First-principles data

Rh₂UO₆ (P4₂/mnm, No. 136) by HSE -> magnetic moment 0.0 μB/atom
Bi₂₄IrTe₂₃Se₂₄ (Cm, No. 8) by r2SCAN+rVV10 -> magnetic moment 0.0 μB/atom
arsenopyrite-type IrN₂ by r²SCAN -> magnetic moment 0.0 μB/atom
K2Mn3F8 (Cmmm) by r2SCAN+U -> magnetic moment 0.0 μB/atom
Sb2Se3 (P-3m1) by r2SCAN+rVV10 -> magnetic moment 0.0 μB/atom
Cu₈Ga₇VO₁₆ (C2/m, No. 12) by r2SCANh (remark: the magnetic order is undecided) -> magnetic moment 0.1 μB/atom
UFe₂Ge₂ (I4/mmm, No. 139) by r²SCAN -> magnetic moment 0.5 μB/atom
MgZr₂O₅ (Cmcm, No. 63) by GGA-PBEsol -> magnetic moment 0.0 μB/atom
RbLi₃Se₂ (C2/m, No. 12) by r2SCAN+rVV10 -> magnetic moment 0.0 μB/atom
NiMn₂O₄ (Imma, No. 74) by r²SCAN -> magnetic moment 0.9 μB/atom; vs measured: NiMn2O4 (spinel, Fd-3m): saturation moment per atom 0.25 μB
ErAgSb₂ (P4/nmm, No. 129) by r2SCAN+rVV10 (remark: 4f moments left out) -> magnetic moment 0.0 μB/atom; vs measured: saturation moment per atom 1.95 μB (in a saturating field, along c, 2 K, SQUID magnetometry)
Sc₂TeO₆ (P321, No. 150) by r2SCAN+rVV10 -> magnetic moment 0.0 μB/atom
2H-AgInO₂ by r2SCAN+rVV10 -> magnetic moment 0.0 μB/atom
TiNb₄C₄ (I4/m, No. 87) by r²SCAN (remark: the magnetic order is undecided) -> magnetic moment 0.0 μB/atom
InGeSe₃ (R3̄, No. 148) by HSE06+D3 -> magnetic moment 0.0 μB/atom
Sr₁₁LaFe₆Mo₆O₃₆ (P1, No. 1) by r2SCAN+U -> magnetic moment 0.4 μB/atom
Al₄C₂SeS (P2₁, No. 4) by r²SCAN -> magnetic moment 0.0 μB/atom
CdAl₄As₃PSe (R3m, No. 160) by r²SCAN -> magnetic moment 0.0 μB/atom
YNi₃Ge₂ (C2/m, No. 12) by r²SCAN (remark: the magnetic order is undecided) -> magnetic moment 0.1 μB/atom
Zr₉O₂N₄ (C2/m, No. 12) by GGA-PBEsol -> magnetic moment 0.0 μB/atom
Ba₂YBiO₆ (R3̄, No. 148) by r²SCAN -> magnetic moment 0.0 μB/atom
Be₈Cd₈Ge₁₆AsP₃₁ (P1, No. 1) by r2SCANh -> magnetic moment 0.0 μB/atom
Sr₂₄NbW₇O₄₈ (P1̄, No. 2) by r2SCANh (remark: the magnetic order is undecided) -> magnetic moment 0.0 μB/atom
Eu2MnSi2O7 (P-421m) by r²SCAN -> magnetic moment 0.8 μB/atom; vs measured: saturation moment per atom 0.75 μB (powder, M(H) up to 9 T at 1.8 K)